Simulation summary

Crystal, Space group, Case, Theory, Remark, Result, measured
DyCuGe, P63mc, -, HSEsol, -, lattice constant a 4.218 Å; lattice constant c 7.095 Å, "a = 4.231, c = 7.179 Å (polycrystal, 300 K, powder XRD)"
B1 LiH, -, -, rVV10, -, TO phonon at Γ 557 cm⁻¹, "zone-centre TO phonon 590 cm⁻¹ (NaCl type, infrared reflectivity oscillator fit)"
EuMg2Sb2, P-3m1, -, HSE06 hybrid DFT, -, formation energy -0.90 eV/atom, -
CsCl-type ScAg, -, -, AM05, -, lattice constant a 3.387 Å, "a = 3.412 Å (CsCl type, 298 K)"
D023 HfAl3, I4/mmm, -, revPBE+D3, -, volume 16.4 Å³/atom, -
cotunnite-type SnCl2, -, -, revPBE, it relaxed far from the starting structure, lattice constant a 13.872 Å; lattice constant b 4.261 Å; lattice constant c 9.065 Å, "a = 7.793, b = 4.43, c = 9.207 Å (diffraction, on the paper's own axes)"
cubic ZrO2, Fm-3m, -, r2SCAN+D4, -, highest phonon at Γ with LO-TO splitting 669 cm⁻¹; LO phonon at Γ 669 cm⁻¹, zone-centre LO phonon 680 cm⁻¹ (fluorite)
scheelite-type SrMoO4, I41/a, -, r2SCANh, the highest polar mode's, TO phonon at Γ 822 cm⁻¹, -
marcasite-type OsSb2, -, on the r2SCAN structure, HSE06 with spin-orbit coupling, -, theoretical least direct gap 1.38 eV, -
YCu2, Imma, -, r2SCAN meta-GGA, -, elastic constant C66 11.6 GPa, -
B4C, Cm, -, rVV10, -, formation energy -0.11 eV/atom, "B4C (R-3m): formation enthalpy -71.1 kJ/mol, or -0.147 eV/atom (298.15 K)"
H4B2O4, P21/c, -, vdW-DF2, -, volume 9.5 Å³/atom, "volume 8.98 Å³/atom (273 K, diffraction)"